DFT results

| Compound | Space group | System | experiment | Method | Remark | Result |
|---|---|---|---|---|---|---|
| rhombohedral ThB2C(01-12) surface | R-3m | - | - | r²SCAN | - | surface energy per unit area 1.67 J m-2 |
| tetragonal MoBe12 | I4/mmm | - | density = 3 g/cm³ (ceramic, 298 K) | r²SCAN | - | mass per unit volume 3.11 g/cm³; energy above the lowest-energy combination of other phases -25 meV per atom; crystal binding energy relative to isolated atoms 4.07 eV/atom; DOS at EF 0.12 per eV per atom |
| monoclinic Ba3Ti3O8 | C2/m | element: H | - | the filling of voids (a learned potential's choice of filling) | - | hydrogen uptake in atoms per formula unit 1 |
| tetragonal Zn2SnGeP4 | I-4 | - | - | HSE | - | theoretical Eg (direct) 1.99 eV; mass per unit volume 4.32 g/cm³; energy above the lowest-energy combination of other phases 7 meV per atom |
| beta-ZrSi | Cmcm | (010) surface | - | r²SCAN | - | surface energy per unit area 1.82 J m-2 |
| monoclinic Hg2O(NO3) | P2_1/c | - | - | r2SCAN+D4 | - | ΔEf -0.42 eV/atom |
| trigonal Hf3Se5 | P31m | - | - | r2SCAN+D4 | - | compression modulus 25 GPa |
| tetragonal Fe2Co | I4/mmm | - | - | r²SCAN | - | theoretical band gap Eg 0.00 eV |
| K6PtSb2 | R-3m | (0001) surface | - | r2SCAN+rVV10 | - | surface energy per unit area 0.26 J m-2 |
| tetragonal BeSO4 | I-4 | - | volume = 11.59 Å³/atom (diffraction) | HSE | - | atomic volume 12.0 Å^3/atom |
| Hg3BeS4 | I-42m | - | - | HSE | - | theoretical Eg (direct) 1.41 eV |
| Zr2InC MAX phase | P6_3/mmc | - | density = 7.1 g/cm³ (theoretical density from lattice parameters) | r²SCAN | - | mass per unit volume 6.98 g/cm³; energy above the lowest-energy combination of other phases -37 meV per atom; crystal binding energy relative to isolated atoms 6.17 eV/atom; DOS at EF 0.26 per eV per atom |
| hexagonal Ti4SnN3 | P6_3/mmc | - | - | r²SCAN | - | compression modulus 207 GPa |
| Ni3RuSi2 | Pmc21 | (102) surface | - | r²SCAN | - | non-dissociative H2S adsorption energy with the r2SCAN functional -0.93 eV |
| orthorhombic Nb3GaC(130) surface | Cmcm | - | - | r²SCAN | - | surface energy per unit area 2.18 J m-2 |
| HfCuSi | Pnma | (001) surface | - | r²SCAN | - | surface energy per unit area 2.07 J m-2 |
| orthorhombic SrIBr(001) surface | Pnma | - | - | r2SCAN+rVV10 | - | surface energy per unit area 0.36 J m-2 |
| tetragonal Al4C2SeS | I-4 | P at the Se position | - | r2SCAN, against HSE06's band edges | - | acceptor ionisation energy (EA − EV) 0.70 eV; energy separation between the deepest defect level and the nearest band edge 0.70 eV |
| hexagonal TiSe | P-6m2 | - | TiSe (P63/mmc): volume = 17.06 Å³/atom (diffraction) | r²SCAN | - | atomic volume 17.1 Å^3/atom |
| tetragonal Mg5Ag3 | I4/mcm | - | - | GGA-PBEsol | - | atomic volume 19.1 Å^3/atom |
| HfRuGa | P-62m | - | - | r²SCAN | - | ΔEf -0.70 eV/atom |
| tetragonal TmPdGa5(112) surface | P4/mmm | - | - | r²SCAN | on (112), with the saddle 0.28 eV below the gas | dissociative adsorption barrier of gas-phase H2S (r2SCAN) 0.00 eV |
| α-CdP2 | - | - | - | HSE | - | valence band complexity factor Nv*K* from HSE06 2.2; minimum effective mass of holes over all directions at the HSE06 level 0.49 m_e; largest principal hole effective mass (HSE06) 1.30 m_e; smallest HSE06-calculated vertical energy distance from the hole band to the next band near the VB edge 0.07 eV; assured HSE06 complexity factor for holes 2.2; assured DOS mass md* for holes from HSE06 1.05 m_e |
| hexagonal GdIr3B2 | P6/mmm | - | - | r²SCAN | - | ΔEf -0.73 eV/atom |